{"compound": "cubic AgHfPdZn", "space_group": "F-43m", "method": "HSE06", "elastic constant C44 [GPa]": 43.55, "Poisson's ratio (Hill)": 0.411}
{"compound": "trigonal GaN2Y", "space_group": "P3m1", "system": "at the lattice parameters of YAlN2", "method": "PET-OMat-S (machine-learned potential)", "elastic constant C44 [GPa]": 14.52, "Poisson's ratio (Hill)": 0.411, "polycrystalline longitudinal sound velocity [km/s]": 5.618, "S-wave velocity of the polycrystalline material [km/s]": 2.184, "Debye characteristic temperature from elastic data [K]": 302.4}
{"compound": "tetragonal AgBHg2Se4", "space_group": "I-4", "method": "GGA-PBEsol", "elastic constant C44 [GPa]": 23.73, "Poisson's ratio (Hill)": 0.367, "polycrystalline longitudinal sound velocity [km/s]": 3.453, "S-wave velocity of the polycrystalline material [km/s]": 1.581, "Debye characteristic temperature from elastic data [K]": 185.3}
{"compound": "CdSiAs2", "space_group": "P-4m2", "method": "PET-OMAD-S (machine-learned potential)", "elastic constant C44 [GPa]": 37.24, "Poisson's ratio (Hill)": 0.317, "polycrystalline longitudinal sound velocity [km/s]": 4.466, "S-wave velocity of the polycrystalline material [km/s]": 2.312, "Debye characteristic temperature from elastic data [K]": 267.6}
{"compound": "Mg5OSe4", "space_group": "I-4m2", "method": "MACE-MPA-0+D3(BJ) (machine-learned potential)", "elastic constant C44 [GPa]": 18.38, "Poisson's ratio (Hill)": 0.326, "polycrystalline longitudinal sound velocity [km/s]": 4.868, "S-wave velocity of the polycrystalline material [km/s]": 2.476, "Debye characteristic temperature from elastic data [K]": 295.9}
{"compound": "trigonal AlLuO6W", "space_group": "P312", "method": "PET-MAD-S 1.6 (machine-learned potential)", "elastic constant C44 [GPa]": 88.17, "Poisson's ratio (Hill)": 0.281, "polycrystalline longitudinal sound velocity [km/s]": 6.039, "S-wave velocity of the polycrystalline material [km/s]": 3.333, "Debye characteristic temperature from elastic data [K]": 491.6}
{"compound": "tetragonal CuF5Rb2", "space_group": "P4/mmm", "method": "SevenNet-l3i5 (machine-learned potential)", "remark": "not the ground state", "elastic constant C44 [GPa]": 10.53, "Poisson's ratio (Hill)": 0.274, "polycrystalline longitudinal sound velocity [km/s]": 3.173, "S-wave velocity of the polycrystalline material [km/s]": 1.770, "Debye characteristic temperature from elastic data [K]": 219.5}
{"compound": "trigonal PtS5SeSn2", "space_group": "P3m1", "method": "MACE-MPA-0+D3(BJ) (machine-learned potential)", "elastic constant C44 [GPa]": 11.91, "Poisson's ratio (Hill)": 0.281}
{"compound": "tetragonal Al2FePt", "space_group": "P4/mmm", "method": "MACE-MPA-0 (machine-learned potential)", "elastic constant C44 [GPa]": 111.4, "Poisson's ratio (Hill)": 0.326, "polycrystalline longitudinal sound velocity [km/s]": 5.845, "S-wave velocity of the polycrystalline material [km/s]": 2.968, "Debye characteristic temperature from elastic data [K]": 422.0}
{"compound": "tetragonal AsBaPRh2", "space_group": "I4mm", "method": "PET-OMAD-S (machine-learned potential)", "elastic constant C44 [GPa]": 35.04, "Poisson's ratio (Hill)": 0.282, "polycrystalline longitudinal sound velocity [km/s]": 4.314, "S-wave velocity of the polycrystalline material [km/s]": 2.376, "Debye characteristic temperature from elastic data [K]": 290.7}
{"compound": "rhombohedral In2N5Sc2Y", "space_group": "R3m", "method": "PET-OMat-S (machine-learned potential)", "elastic constant C44 [GPa]": 77.32, "Poisson's ratio (Hill)": 0.265, "polycrystalline longitudinal sound velocity [km/s]": 6.893, "S-wave velocity of the polycrystalline material [km/s]": 3.900, "Debye characteristic temperature from elastic data [K]": 552.8}
{"compound": "YCoBN", "space_group": "P4/nmm", "method": "MACE-MPA-0 (machine-learned potential)", "elastic constant C44 [GPa]": 99.07, "Poisson's ratio (Hill)": 0.274, "polycrystalline longitudinal sound velocity [km/s]": 7.158, "S-wave velocity of the polycrystalline material [km/s]": 3.993, "Debye characteristic temperature from elastic data [K]": 591.5}
{"compound": "tetragonal ordered Ga0.8Al0.2P0.8As0.2", "space_group": "I-4m2", "method": "PET-OMAD-S (machine-learned potential)", "elastic constant C44 [GPa]": 56.71, "Poisson's ratio (Hill)": 0.261, "HV (empirical estimate) [GPa]": 6.560, "polycrystalline longitudinal sound velocity [km/s]": 5.752, "S-wave velocity of the polycrystalline material [km/s]": 3.273, "Debye characteristic temperature from elastic data [K]": 394.7}
{"compound": "rhombohedral NSnZr2", "space_group": "R3m", "method": "PET-OMat-S (machine-learned potential)", "elastic constant C44 [GPa]": 82.41, "Poisson's ratio (Hill)": 0.285, "polycrystalline longitudinal sound velocity [km/s]": 5.531, "S-wave velocity of the polycrystalline material [km/s]": 3.030, "Debye characteristic temperature from elastic data [K]": 388.1}
{"compound": "rhombohedral silver indium telluride (AgInTe2)", "space_group": "R3m", "method": "PET-OMat-S (machine-learned potential)", "elastic constant C44 [GPa]": 8.05, "Poisson's ratio (Hill)": 0.371, "polycrystalline longitudinal sound velocity [km/s]": 2.856, "S-wave velocity of the polycrystalline material [km/s]": 1.295, "Debye characteristic temperature from elastic data [K]": 132.5, "experimental value": "AgInTe2 (chalcopyrite, I-42d): Debye temperature = 156 K (calorimetric, 0 K value, low-temperature specific heat); AgInTe2 (diamond-like, I-42d): longitudinal speed of sound = 3.159 km/s (ceramic, ultrasonic resonance interference), transverse speed of sound = 1.516 km/s (ceramic, ultrasonic resonance interference)"}
{"compound": "tetragonal Cu3PdPt2", "space_group": "P4/mmm", "method": "EAM (force field)", "remark": "doubtful: it relaxed to a cell whose proportions differ from the given one's by over 8%", "elastic constant C44 [GPa]": 78.98, "Poisson's ratio (Hill)": 0.367, "polycrystalline longitudinal sound velocity [km/s]": 4.032, "S-wave velocity of the polycrystalline material [km/s]": 1.849, "Debye characteristic temperature from elastic data [K]": 264.2}